Calculated properties

Formula; Symmetry; System; Functional; Remark; Volume [Å³/atom]; experimental value
Be4I5Br3; P1; biaxial ε∥ = -1.5%, (001) plane; PBE+D3(BJ); -; 30.5; -
TaMoN2; P63/mmc; +1.5% biaxial strain in the (10-10) plane; r2SCAN; -; 10.7; -
Mg2SeSO8; Amm2; -; SevenNet-0 (machine-learned potential); -; 12.1; -
Zn3PbSSe2Te; Pm; -; PBE; -; 27.6; -
Ni8As6BiSb; Fmm2; under uniaxial strain of +1.5% in the [001] direction; SevenNet-l3i5 (machine-learned potential); -; 15.6; -
vacancy-ordered double perovskite rubidium hexabromostannate; -; -; PET-OMat-S+D3(BJ) (machine-learned potential); -; 34.1; -
Ga5AlPSb5; Cm; -; SevenNet-0 (machine-learned potential); -; 28.4; -
BiSbSe3; P21/m; -; PET-OMAD-S+D3(BJ) (machine-learned potential); -; 25.7; -
Sn3Si4C5Ge2; Cm; -; PBE; -; 15.6; -
SrCuSb; P63/mmc; under uniaxial strain of -2% in the [0001] direction; PBE; -; 26.3; -
K2MnPI; Ima2; +3% biaxial strain in the (100) plane; MACE-MPA-0 (machine-learned potential); not the ground state; 34.5; -
Cs6S2ICl; P-6m2; -; r2SCAN; -; 51.7; -
In4PAs2Sb; Cm; -; PBE+D3(BJ); -; 29.5; -
YGa2N3; Cm; at 2.5 GPa; PET-OMAD-S (machine-learned potential); -; 13.2; -
Mo4Mn2Ru7; R-3m; -; PBE; -; 15.1; -
B2 rhodium aluminide; -; -; SevenNet-0 (machine-learned potential); -; 13.6; -
Ca7MnRh2O12; R32; -; PBE+U; -; 12.6; -
L11 NiCu; R-3m; -; WC; -; 10.9; -
tetragonal rutile stannic oxide; -; at 4.5 GPa; SevenNet-l3i5 (machine-learned potential); -; 12.3; SnO2 (P42/mnm) at ambient pressure: volume 11.91 Å³/atom (diffraction)
2H-SiC; P63mc; -; non-SCC DFTB (tight binding); -; 10.6; volume 10.34 Å³/atom (diffraction)
zinc-blende scandium mononitride; -; at 4.5 GPa; PBE; -; 14.2; ScN (Fm-3m) at ambient pressure: volume 10.94 Å³/atom (diffraction)
RbMnTiF7; Cmcm; -; PBE+U; -; 14.6; -
TaW5Mo2; Pm; -; EAM (force field); -; 16.1; -
Zn2Si; Fd-3m; -; PET-MAD-S 1.6 (machine-learned potential); -; 15.2; -